Computed values

- inverse perovskite Ba3SiO, Ag incorporated on the Ba sublattice (AgBa): a hydrogen-like model (on r2SCAN+rVV10's band mass) (remark: a hydrogen-like estimate) defect's acceptor level, above the valence-band top 0.01 eV, defect's deepest level, from the nearer band edge 0.01 eV
- VNiSi (Pnma): DFT (r2SCAN) volume 12.2 Å³ per atom
- ordered Mg0.5Zn0.5SiAs2 (I-4), Cu incorporated on the Zn sublattice (CuZn): the study of a defect in HSE06 (with r2SCAN's lattice and size correction) defect's acceptor level by HSE06, above the valence-band top 0.40 eV, defect's deepest level by HSE06, from the nearer band edge 0.40 eV
- Mg2ZnO3(130) surface (Immm): the study of adsorption in HSE06+D4 (starting from r2SCAN's structures) adsorption energy of H by HSE06+D4 1.365 eV
- BaYb2O4 (Pnma): DFT (r2SCAN) bulk modulus 130 GPa
- GdNi2Al (Pmma): DFT (r2SCAN) (remark: the magnetic order is undecided) net moment 0.00 μB per atom
- MgZnO2 (P3m1), (11-20) surface: DFT (r2SCAN) surface energy 1.35 J/m²
- Ruddlesden-Popper strontium orthotitanate (I4/mmm): r2SCAN+U energy of formation -3.37 eV per atom [expt.: formation enthalpy -2288 kJ/mol (298 K, Kubaschewski's thermochemical tables)]
- kotoite (magnesium orthoborate), (011) facet: DFT (r2SCAN) ionization potential 6.63 eV
- ordered Sn0.5Ge0.5(111) surface (F-43m): RPBE surface energy 0.73 J/m²
- InGaTe2 (P63mc): DFT (r2SCAN) density 5.27 g/cm³, cohesive energy 2.88 eV/atom
- AgAl3As2Se2 (P-4m2): r2SCAN+rVV10 energy of formation -0.64 eV per atom
- wurtzite-stannite Cu2HgSiS4, Ni incorporated on the Cu sublattice (NiCu): r2SCAN, against HSE06's band edges defect's donor level, below the conduction-band bottom 0.82 eV, defect's deepest level, from the nearer band edge 0.82 eV, defect's acceptor level, above the valence-band top 1.62 eV, defect's classical barrier to capture 1.00 eV, peak energy of the acceptor's emission 0.70 eV
- Cu8Ga7ZrO16 (P1): DFT (r2SCAN) energy of formation -1.43 eV per atom
- tin sesquioxide (R-3): DFT (r2SCAN) density 5.34 g/cm³, energy above competing phases 62 meV/atom, cohesive energy 4.63 eV/atom
- Cd2GeTe4 (I-4): r2SCAN+rVV10 density 5.84 g/cm³, energy above competing phases 5 meV/atom, cohesive energy 2.70 eV/atom
- protactinium (I4/mmm), non-spin-polarized: DFT (r2SCAN) volume 24.5 Å³ per atom [expt.: Pa (I4/mmm): volume 24.94 Å³/atom (diffraction)]
- TiFe14Al (Cmmm), (111) surface, slab: large: RPBE adsorption energy of O by RPBE -1.369 eV
- Sb3Te2Se2 (C2/m), neutral Sb vacancy, Sb-rich: r2SCAN+rVV10 defect formation energy -1.06 eV
- Ba4Pd3 (I-43d): DFT (r2SCAN) bulk modulus 27 GPa
- K2Cu2SnTe4 (Fmm2), (100) surface: r2SCAN+rVV10 surface energy 0.32 J/m²
- CuCdSb (F-43m): DFT (r2SCAN) energy of the cheapest swap of two unlike atoms 0.80 eV
- SnIBr (Pnma), (001) surface: r2SCAN+rVV10 surface energy 0.23 J/m²
- La2Pd2Ge(110) surface (C2/c): DFT (r2SCAN) surface energy 1.08 J/m²